Computed values

ZrSi5N8 (I-4); PBE0@PBE; computed band-gap energy: 5.44 eV
orthorhombic Nb2O5 (Pmm2, No. 25); DFT (LDA); computed minimum direct energy gap: 2.060 eV [lab value: Nb2O5 (orthorhombic T-phase, Pbam): band gap 3.42 eV (powder, UV-vis spectroscopy)]
stannite Cu2ZnSnSe4, +4.5% biaxial strain in the (001) plane; DFT-PBE (remark: doubtful); direction-averaged in-plane stress σip (positive for tension): 2.611 GPa
triclinic NaMnP2O7 (P-1, No. 2); DFT-r2SCAN; magnetization M: 0.36 Bohr magnetons per atom
orthorhombic GaAlNSb (Pmm2, No. 25); PET-MAD-S 1.6 (machine-learned potential); ΔHf: -0.23 eV/atom
rhombohedral Zr2V3N5 (R-3m, No. 166); DFT-PBEsol; largest on-site spin moment: 0.000 μB
tetragonal MgCdTe2 (I-42d, No. 122), +3% uniaxial strain along [001], other dimensions held; DFT-PBEsol; softest optical mode frequency at q = 0 (negative if unstable): 42.51 cm⁻¹; ⟨ε∞⟩: 6.960; mean long-wavelength refractive index: 2.638
Sr2TiSnO6 (I4/m), +2.4% biaxial strain in the (001) plane, other dimensions held; DFT-PBE; strain energy Es: 14.32 meV atom⁻¹; direction-averaged in-plane stress σip (positive for tension): 7.315 GPa
trigonal MgZnO2 (P3m1, No. 156); DFT-PBE; computed minimum direct energy gap: 1.717 eV [lab value: MgZnO2 (alloy, P63mc): band gap 4.5 eV (film)]
pyrite-type OsS2 (Pa-3); DFT-PBE; vL (polycrystal): 6.396 km/s; polycrystalline shear wave velocity: 3.866 km/s; Debye temperature from elastic constants: 514.5 K
rhombohedral HfZrC2 (R3m, No. 160); DFT-PBE; cell volume per atom: 16.3 A^3/atom
trigonal Mo2S2SeTe (P3m1, No. 156), +0.5% biaxial strain in the (0001) plane; PBE0; computed minimum direct energy gap: 2.215 eV
cubic Na3BaLuSe4 (P-43m, No. 215), +1% uniaxial strain along [001]; HSE06@PBE; computed band-gap energy: 3.23 eV
rhombohedral AlCu (R-3m, No. 166), -1.2% uniaxial strain along [0001]; rSCAN; N(E) within ~0.2 eV of EF: 0.297 states/eV per atom; average Fermi velocity: 9.910 10⁵ m/s
monoclinic Pd7Ga3 (C2/m, No. 12); DFT-r2SCAN; lattice constant a: 13.62 Å; b: 4.067 Å; lattice constant c: 5.478 Å; theoretical density: 10.81 g/cm^3; nearest-neighbor distance averaged over all atoms: 2.538 Å; β angle of the conventional unit cell: 105.1 ° [lab value: a = 13.595, b = 4.055, c = 5.443 Å (powder XRD, on the paper's own axes)]
monoclinic AsTaCl8 (P2, No. 3); PBE+D3(BJ); As-site bond length averaged over the 2 nearest neighbours: 2.198 Å
WSeTe, sheet, +1% biaxial strain in its plane; DFT-PBE; softest optical mode frequency at q = 0 (negative if unstable): 135.3 cm⁻¹
rhombohedral PbHgSeTe (R3m, No. 160); rSCAN; average Fermi velocity: 3.855 10⁵ m/s
Ga3AlAsP2Sb (Amm2); WC (remark: doubtful: it includes the strain energy of another functional's geometry); total-energy difference E − E(ordered Pmm2): -10.42 meV atom⁻¹
GeSi7 (P-4m2), -1% biaxial strain in the (001) plane; Tersoff (force field); cell volume per atom: 20.1 A^3/atom
cubic LiTiPt2 (Fm-3m, No. 225); DFT-PBE; ΔHf: -0.82 eV/atom
orthorhombic TaW5 (Cmmm, No. 65), at 3 GPa; DFT (LDA); N(E) within ~0.2 eV of EF: 0.407 states/eV per atom
cubic Mn3GaN (Pm-3m, No. 221), +1.6% biaxial strain in the (001) plane; PET-OMat-S (machine-learned potential); cell volume per atom: 11.0 A^3/atom [lab value: unstrained Mn3GaN (Pm-3m): volume 11.85 Å³/atom (diffraction)]
trigonal Al3NAsSb (P3m1, No. 156); DFT-r2SCAN; N(E) within ~0.4 eV of EF: 0.128 states/eV per atom